When orthorhombic AlB3N4 [Imm2] (under 3 GPa pressure) is calculated with rev-vdW-DF2, the lattice constant a is 2.641 Å, the lattice constant b is 11.91 Å, the lattice constant c is 4.715 Å, the density is 2.586 g/cm³ and the mean distance to the nearest neighbour is 1.501 Å.

We ran GGA-PBEsol on paratellurite (TeO2) (-1.2% strain applied along the [110] axis) and found that its lattice constant a is 4.785 Å, its lattice constant c is 7.467 Å, its density is 6.199 g/cm³, its longest distance from O to its first shell of neighbours is 2.130 Å and its mean transverse strain is 0.003 %. Experimentally, unstrained TeO2 (paratellurite, P41212) has a density of 5.99 g/cm³ (298 K). Experimentally, unstrained TeO2 (α (paratellurite), P41212) has a = 4.812, c = 7.616 Å (Guinier X-ray powder diffraction).

When monoclinic Au3Ag5 [Pm] (+1% strain applied along the [100] axis) is calculated with GGA-PBEsol, the lattice constant a is 6.924 Å, the lattice constant b is 2.840 Å, the lattice constant c is 6.846 Å, the density is 13.96 g/cm³, the mean distance to the nearest neighbour is 2.840 Å and the shortest distance from Au to its first shell of neighbours is 2.840 Å.

When monoclinic CoNiSb6 [C2/m] (+2% isotropic strain within the (001) plane) is calculated with GGA-PBE, the lattice constant a is 13.21 Å, the lattice constant b is 9.362 Å, the lattice constant c is 9.207 Å, the density is 7.099 g/cm³, the mean distance to the nearest neighbour is 2.570 Å and the shortest distance from Sb to its first shell of neighbours is 2.545 Å.

We ran GGA-PBE on monoclinic ordered Si0.5Ge0.5 [Pm] (+0.8% strain applied along the [010] axis) and found that its lattice constant a is 6.517 Å, its lattice constant b is 3.983 Å, its lattice constant c is 6.833 Å, its density is 3.772 g/cm³, its mean distance to the nearest neighbour is 2.413 Å and its shortest distance from Si to its first shell of neighbours is 2.391 Å.

When tetragonal ordered Mg0.25Cd0.5Zn0.25Te [I-4] (+0.5% isotropic strain within the (001) plane) is calculated with GGA-PBE, the lattice constant a is 6.512 Å, the lattice constant c is 12.88 Å, the density is 5.018 g/cm³, the mean distance to the nearest neighbour is 2.751 Å, the shortest distance from Mg to its first shell of neighbours is 2.814 Å and the longest distance from Mg to its first shell of neighbours is 2.814 Å.

When rhombohedral W2Si3C5 [R3m] (+1% strain applied along the [0001] axis) is calculated with GGA-PBEsol, the lattice constant a is 3.090 Å, the lattice constant c is 41.04 Å, the density is 7.518 g/cm³, the mean distance to the nearest neighbour is 1.929 Å, the shortest distance from C to its first shell of neighbours is 1.884 Å and the longest distance from C to its first shell of neighbours is 2.113 Å.

When V2RuFe [P4/mmm] is calculated with GGA-PBEsol, the lattice constant a is 2.923 Å, the lattice constant c is 5.776 Å, the density is 8.708 g/cm³, the mean distance to the nearest neighbour is 2.498 Å, the shortest distance from Fe to its first shell of neighbours is 2.474 Å and the longest distance from Fe to its first shell of neighbours is 2.474 Å.

When hexagonal ZrCo6Ge3Si3 [P-6m2] is calculated with r²SCAN, the lattice constant a is 4.944 Å, the lattice constant c is 7.601 Å, the density is 7.709 g/cm³, the mean distance to the nearest neighbour is 2.377 Å, the shortest distance from Ge to its first shell of neighbours is 2.351 Å and the longest distance from Ge to its first shell of neighbours is 2.415 Å.

We ran GGA-PBEsol on orthorhombic InS (-1.5% isotropic strain within the (001) plane) and found that its lattice constant a is 4.292 Å, its lattice constant b is 10.54 Å, its lattice constant c is 3.986 Å, its density is 5.410 g/cm³, its mean distance to the nearest neighbour is 2.498 Å and its shortest distance from In to its first shell of neighbours is 2.498 Å. In the lab, InS (orthorhombic, Pnnm) shows a = 4.451, b = 10.65, c = 3.946 Å (single crystal, 275 K, single-crystal X-ray diffraction, on the paper's own axes). In the lab, unstrained InS (Pnnm) shows a density of 5.18 g/cm³.

We ran r2SCAN+rVV10 on orthorhombic GeSe and found that its lattice constant a is 11.01 Å, its lattice constant b is 3.803 Å, its lattice constant c is 4.535 Å, its density is 5.305 g/cm³, its mean distance to the nearest neighbour is 2.557 Å and its shortest distance from Se to its first shell of neighbours is 2.557 Å. As measured, it has a = 10.828, b = 3.834, c = 4.382 Å (orthorhombic Pnma, 300 K, Pnma setting, powder XRD, on the paper's own axes) and a density of 5.52 g/cm³ (orthorhombic).

When monoclinic ordered Ge0.25Si0.75O2 [C2/m] (-2.4% isotropic strain within the (001) plane) is calculated with GGA-PBEsol, the lattice constant a is 8.289 Å, the lattice constant b is 5.336 Å, the lattice constant c is 4.360 Å, the density is 4.906 g/cm³, the mean distance to the nearest neighbour is 1.755 Å and the shortest distance from O to its first shell of neighbours is 1.741 Å.

When rhombohedral ordered Ga0.5Al0.5N [R-3m] is calculated with GGA-PBEsol, the lattice constant a is 2.925 Å, the lattice constant c is 14.33 Å, the density is 5.849 g/cm³, the mean distance to the nearest neighbour is 2.055 Å, the shortest distance from Ga to its first shell of neighbours is 2.098 Å and the longest distance from Ga to its first shell of neighbours is 2.098 Å.

When tetragonal ZnSe [P4/nmm] (+3% isotropic strain within the (001) plane) is calculated with PBE+D3(BJ), the lattice constant a is 4.195 Å, the lattice constant c is 4.923 Å, the density is 5.535 g/cm³, the mean distance to the nearest neighbour is 2.533 Å, the shortest distance from Zn to its first shell of neighbours is 2.533 Å and the longest distance from Zn to its first shell of neighbours is 2.533 Å. In experiments on unstrained ZnSe (cubic, F-43m), the density is 5.262 g/cm³ (single crystal, 298 K).

We ran GGA-PBE on Li2TaNbO6 [C2] (-1.5% biaxial strain in the (001) plane) and found that its lattice constant a is 5.022 Å, its lattice constant b is 9.577 Å, its lattice constant c is 5.133 Å, its density is 5.275 g/cm³, its mean distance to the nearest neighbour is 1.988 Å and its shortest distance from Ta to its first shell of neighbours is 1.966 Å.

When diamond-cubic Ge (under 8 GPa pressure) is calculated with GGA-PBEsol, the lattice constant a is 5.496 Å, the density is 5.812 g/cm³, the mean distance to the nearest neighbour is 2.380 Å and the shortest distance from Ge to another atom is 2.380 Å. As measured, Ge (diamond, Fd-3m) has a = 5.658 Å (single crystal, 298 K, undoped). As measured, Ge (diamond, Fd-3m) at ambient pressure has a density of 5.36 g/cm³ (293 K).